Simulation summary

When Ca4NiO6 in R-3c, No. 167 is calculated with r2SCAN+U, the mean atomic volume is 12.0 Å³ per atom.
We ran r2SCAN on a random alloy of Ga0.5Sc0.5TaO4 in P2/c and found that its mean atomic volume is 11.1 Å³ per atom.
In the lab, Ca2NiN2 (I4/mmm) shows a volume of 15.56 Å³/atom (297 K, diffraction). We ran r2SCAN on Ca2NiN2 in I4/mmm, No. 139 and found that its mean atomic volume is 15.3 Å³ per atom.
We ran r2SCAN on pyrochlore gadolinium ruthenate and found that its mean atomic volume is 12.2 Å³ per atom.
When EuOBr (P4/nmm) is measured, the volume is 20.57 Å³/atom (diffraction). When europium oxybromide (EuOBr) in P4/nmm, No. 129 is calculated with r2SCAN+rVV10, the mean atomic volume is 20.4 Å³ per atom.
When a randomly mixed alloy of Hf0.875Sn0.125O2 in P21/c, No. 14 is calculated with r2SCAN, the mean atomic volume is 11.6 Å³ per atom.
When a random alloy of Co1.5Rh0.5MnSn in Fm-3m is calculated with r2SCAN, the mean atomic volume is 13.8 Å³ per atom.
When Zr2I3Br in Pmn21 is calculated with r2SCAN+rVV10, the mean atomic volume is 30.8 Å³ per atom.
When a random alloy of Nb0.722Cr0.278Si2 in P6222 is calculated with r2SCAN, the mean atomic volume is 13.8 Å³ per atom.
We ran r2SCAN on a random alloy of TiZrS in Pnnm and found that its mean atomic volume is 16.7 Å³ per atom.
In experiments on MgF2 (P42/mnm), the volume is 10.88 Å³/atom (diffraction). We ran r2SCAN on rutile MgF2 in P42/mnm and found that its mean atomic volume is 10.8 Å³ per atom.
We ran r2SCAN+rVV10 on BiSb3Te6 in P21/m, No. 11 and found that its mean atomic volume is 34.7 Å³ per atom.
When La2Rh in P-3m1, No. 164 is calculated with r2SCAN+rVV10, the mean atomic volume is 32.9 Å³ per atom.
In the lab, Hf3P2 (Pnma) shows a volume of 17.84 Å³/atom (293 K, diffraction). We ran r2SCAN on Hf3P2 in Pnma, No. 62 and found that its mean atomic volume is 17.9 Å³ per atom.
When a randomly mixed alloy of Zr0.733Ta0.267C in Fm-3m, No. 225 is calculated with r2SCAN, the mean atomic volume is 12.5 Å³ per atom.
When Ce2NI3 in C2/m, No. 12 is calculated with r2SCAN+rVV10, the mean atomic volume is 32.9 Å³ per atom.
When BaMnSi in P4/nmm is calculated with r2SCAN+rVV10, the mean atomic volume is 25.5 Å³ per atom.
When a randomly mixed alloy of Nb1.5Ti0.5AlC in P63/mmc, No. 194 is calculated with r2SCAN, the mean atomic volume is 14.4 Å³ per atom.
When a randomly mixed alloy of Sn0.619W0.381S2 in P-3m1, No. 164 is calculated with r2SCAN+rVV10, the mean atomic volume is 21.9 Å³ per atom.
When Be2Ge2AsP3 in C2, No. 5 is calculated with r2SCAN, the mean atomic volume is 18.0 Å³ per atom.
When a random alloy of ZnSnAs0.208P1.792 in I-42d is calculated with r2SCAN+rVV10, the mean atomic volume is 22.6 Å³ per atom.
We ran r2SCAN+rVV10 on a randomly mixed alloy of SnS0.5Se0.5 in Pnma, No. 62 and found that its mean atomic volume is 26.0 Å³ per atom.
When SrAl in P63/mmc, No. 194 is calculated with r2SCAN+rVV10, the mean atomic volume is 36.8 Å³ per atom.
We ran r2SCAN+rVV10 on HfSiTe4 in Cmc21, No. 36 and found that its mean atomic volume is 29.0 Å³ per atom.